First-principles data

Task: estimate the revPBE+D3 result for lanthanum rhodium oxide (LaRhO3) (No. 62).
Answer: E_f -2.08 eV/atom

Task: estimate the rVV10 result for ZrIrSn (P-62c).
Answer: E_f -0.68 eV/atom

Task: estimate the vdW-DF2 result for Mn3Sn (No. 194).
Answer: E_f 0.21 eV/atom

Task: estimate the r2SCAN0 result for colquiriite-type lithium strontium hexafluoroaluminate.
Answer: E_f -3.97 eV/atom

Task: estimate the DFT (PBE) result for Tm2ZnS4 (No. 62).
Answer: E_f -1.71 eV/atom

Task: estimate the optB88-vdW result for omeiite (OsAs2) (No. 58).
Answer: E_f -0.19 eV/atom

Q: What does r2SCAN0 give for manganese(II) niobate (MnNb2O6) (No. 60)?
A: The E_f is -2.85 eV/atom.

Task: estimate the vdW-DF2 result for thallium tetrathiophosphate (Tl3PS4) (No. 62).
Answer: E_f -0.52 eV/atom

Q: What does rev-vdW-DF2 give for potassium metaborate (KBO2) (No. 167)?
A: The E_f is -2.42 eV/atom.
As measured, it has a formation enthalpy of -981.6 kJ/mol (298.15 K).

Task: estimate the PBE+D3 result for α-tungsten monoboride.
Answer: E_f -0.43 eV/atom
In experiments on it, the formation enthalpy is -66.1 kJ/mol, or -0.343 eV/atom (tetragonal, 298 K).

Q: What does DFT (PBEsol) give for TaMn2 (No. 194)?
A: The E_f is -0.22 eV/atom.
Experiment gives TaMn2 (P63/mmc) a formation enthalpy of -43 kJ/mol (give or take 0.026, by direct synthesis calorimetry).

Task: estimate the revPBE+D3 result for Ba3V4O13 (No. 15).
Answer: E_f -2.62 eV/atom